Computed values

Task: estimate the HSE12 result for CaMgGa₃ (space group #119).
Answer: bulk modulus K 54 GPa

Task: estimate the SCAN result for HfPt₇ (space group #225).
Answer: formation enthalpy -0.59 eV per atom

Task: estimate the PBEsol result for ordered ZnS₀.₇₅Se₀.₂₅ (space group #8) (remark: without LO-TO splitting).
Answer: highest optical phonon frequency at Γ 323 cm⁻¹

Task: estimate the BEEF-vdW result for NaNiO2 (space group P21/c).
Answer: net magnetization 0.25 Bohr magnetons per atom

Task: estimate the PBEsol result for Cd4ZnTe5 (space group I-4m2).
Answer: formation enthalpy -0.38 eV per atom

Task: estimate the PBEsol result for BeCu2Br4 (space group I-42m).
Answer: effective mass of electrons 0.25 mₑ

Task: estimate the PBEsol result for BaLaGa₂Ge₂ (space group #164).
Answer: bulk modulus K 57 GPa

Q: What does PBEsol give for Rh₂AuGe (space group #123)?
A: The minimum optical phonon frequency ω_min at the Γ point (imaginary modes negative) is 13.36 cm⁻¹.

Q: What does PET-MAD-S 1.6 (machine-learned potential) give for CdHfF₆ (space group #225)?
A: The formation enthalpy is -3.48 eV per atom.

Task: estimate the LDA result for CuVO₃ (space group #63).
Answer: density of electronic states g(E) within roughly 0.2 eV on either side of the Fermi level 0.304 states/eV per atom

Task: estimate the r2SCAN+D3(BJ)-ATM result for RbCuO (space group #139).
Answer: computed minimum direct band gap 1.541 eV

Task: estimate the r2SCAN result for AgAl₃As₂Te₂ (space group #115).
Answer: effective mass of electrons 0.39 mₑ

Task: estimate the LDA result for ordered Ba₃Sr₀.₅Ca₁.₅Mg (space group #44) (remark: doubtful: it includes the strain energy of another functional's geometry).
Answer: formation enthalpy 0.03 eV per atom

Task: estimate the TASK result for Al₂TeSe₄ (space group #87).
Answer: orientationally averaged effective hole mass (harmonic average) 1.105 mₑ

Q: What does PBEsol give for ordered Sc₂P₀.₅As₀.₅Bi (space group #10)?
A: The minimum optical phonon frequency ω_min at the Γ point (imaginary modes negative) is 64.75 cm⁻¹.

Q: What does r2SCAN give for PMCA Cu₂ZnSnS₄?
A: The formation enthalpy is -0.59 eV per atom.
As measured, Cu2ZnSnS4 (I-4) has a formation enthalpy of -468 kJ/mol (at 298 K, by reaction calorimetry from simple sulphides).

Task: estimate the r2SCAN result for ordered Ge₀.₂₅Si₀.₇₅ (space group #156) (P = 2 GPa).
Answer: minimum optical phonon frequency ω_min at the Γ point (imaginary modes negative) 91.25 cm⁻¹, directionally averaged lattice thermal conductivity κL at 300 K 82.91 W/m·K, lattice thermal conductivity perpendicular to the c axis at 300 K 93.29 W/m·K and mean κ_lat of the monoisotopic crystal at T = 300 K 94.59 W/m·K
Experimentally, Ge0.25Si0.75 (alloy, amorphous) has a thermal conductivity of 0.76 W/(m K) (298 K, cross-plane, sputtered film).

Task: estimate the HSE06 result for Ta₂PtAl₃ (space group #166).
Answer: density of electronic states g(E) within roughly 0.2 eV on either side of the Fermi level 0.341 states/eV per atom

Task: estimate the HSEsol result for cubic TiAl₃ (sheared by +3% between the [110] and [001] axes).
Answer: minimum optical phonon frequency ω_min at the Γ point (imaginary modes negative) 270.0 cm⁻¹

Q: What does r2SCAN give for ScSeF (space group #129)?
A: The D_calc is 5.190 g cm⁻³, the average nearest-neighbor distance is 2.478 Å, the a is 3.645 Å, the unit-cell edge length c is 6.885 Å and the mean distance between the scandium site and the 4 closest atoms is 2.332 Å.

Q: What does optB88-vdW give for Ge₃O₄ (space group #14) (remark: without LO-TO splitting)?
A: The highest optical phonon frequency at Γ is 728 cm⁻¹.

Task: estimate the PBEsol result for CaHfSb₂ (space group #8).
Answer: density of electronic states g(E) within roughly 0.4 eV on either side of the Fermi level 0.311 states/eV per atom and highest Γ-point phonon frequency of the simulation cell 194.9 cm⁻¹

Task: estimate the HSE06 result for ordered In₀.₈Al₀.₂P₀.₈Sb₀.₂ (space group #44) (+0.75% uniaxial strain parallel to [010]) (remark: without LO-TO splitting).
Answer: highest optical phonon frequency at Γ 397 cm⁻¹

Task: estimate the r2SCAN result for FrCs₅H₂F₄ (space group #12).
Answer: effective mass of electrons 0.48 mₑ